Simulation summary

Pb2Au2LiNaTe4 (space group P2), -3% uniaxial strain along [100] / DFT-HSE06 (remark: without LO-TO splitting) / highest zone-center phonon: 217 cm⁻¹
PtPdW (space group Cmcm), +3.6% biaxial strain in the (100) plane, other dimensions held / DFT-PBEsol (remark: without LO-TO splitting) / highest zone-center phonon: 193 cm⁻¹
Nb2O2IBr3 (space group P1), +1% uniaxial strain along [010] / rVV10 (remark: without LO-TO splitting) / highest zone-center phonon: 426 cm⁻¹
EuMg2As2 (space group P-3m1), -1.5% biaxial strain in the (0001) plane / DFT-HSE06 (remark: without LO-TO splitting) / highest zone-center phonon: 284 cm⁻¹
CuAu-ordered InCuS2 (space group P-4m2), +0.5% biaxial strain in the (001) plane / DFT-HSE06 (remark: without LO-TO splitting) / highest zone-center phonon: 306 cm⁻¹; vs observed: unstrained InCuS2 (I-42d): highest zone-centre phonon 328 cm⁻¹ (infrared spectroscopy)
MgBe3SeTe3 (space group R3m), -2.4% uniaxial strain along [0001] / DFT-HSE06 (remark: without LO-TO splitting) / highest zone-center phonon: 559 cm⁻¹
Pd5Mn (space group Cmmm) / DFT-PBEsol (remark: without LO-TO splitting) / highest zone-center phonon: 224 cm⁻¹
Ir2CaBaGe6 (space group Amm2) / MACE-MPA-0 (machine-learned potential) (remark: without LO-TO splitting) / highest zone-center phonon: 232 cm⁻¹
AlIn2NAs2 (space group P3m1) / DFT-PBEsol (remark: without LO-TO splitting) / highest zone-center phonon: 670 cm⁻¹
spinel In2CdO4 (space group Fd-3m), -0.5% uniaxial strain along [001] / PET-OMat-S (machine-learned potential) (remark: without LO-TO splitting) / highest zone-center phonon: 564 cm⁻¹
SnGa4As2Se (space group I-42m) / DFT-r2SCAN (remark: without LO-TO splitting) / highest zone-center phonon: 260 cm⁻¹
AgPS3 (space group Immm) / DFT-PBEsol (remark: without LO-TO splitting) / highest zone-center phonon: 616 cm⁻¹
PdGeSe4 (space group P2/m) / rVV10 (remark: without LO-TO splitting) / highest zone-center phonon: 232 cm⁻¹
Ga2In2Ba (space group I4/mmm) / DFT-HSE06 (remark: without LO-TO splitting) / highest zone-center phonon: 210 cm⁻¹
HgHfCl6 (space group R-3), +1.5% uniaxial strain along [0001] / DFT-PBEsol (remark: without LO-TO splitting) / highest zone-center phonon: 334 cm⁻¹
GaAg2Sr (space group R-3m), +0.8% uniaxial strain along [1-100] / DFT-HSE06 (remark: without LO-TO splitting) / highest zone-center phonon: 164 cm⁻¹
GaLiSi (space group P63/mmc) / DFT-PBEsol (remark: without LO-TO splitting) / highest zone-center phonon: 415 cm⁻¹
ZnPtCoTa (space group I-4m2) / DFT-HSE06 (remark: without LO-TO splitting) / highest zone-center phonon: 222 cm⁻¹
Cs2PdF3Cl (space group Amm2) / PET-MAD-S 1.6 (machine-learned potential) (remark: without LO-TO splitting) / highest zone-center phonon: 496 cm⁻¹
AlAu2NaF6 (space group R-3) / PET-MAD-S 1.6+D3(BJ) (machine-learned potential) (remark: without LO-TO splitting) / highest zone-center phonon: 568 cm⁻¹
AlTi2TaB (space group P4/mmm) / DFT-PBEsol (remark: without LO-TO splitting) / highest zone-center phonon: 743 cm⁻¹
In3Si2Bi2 (space group C2/m) / DFT-PBEsol (remark: without LO-TO splitting) / highest zone-center phonon: 377 cm⁻¹
Be3MgSe3Te (space group Pmm2) / DFT-PBEsol (remark: without LO-TO splitting) / highest zone-center phonon: 555 cm⁻¹
InPdLaSr (space group F-43m) / DFT-PBEsol (remark: without LO-TO splitting) / highest zone-center phonon: 131 cm⁻¹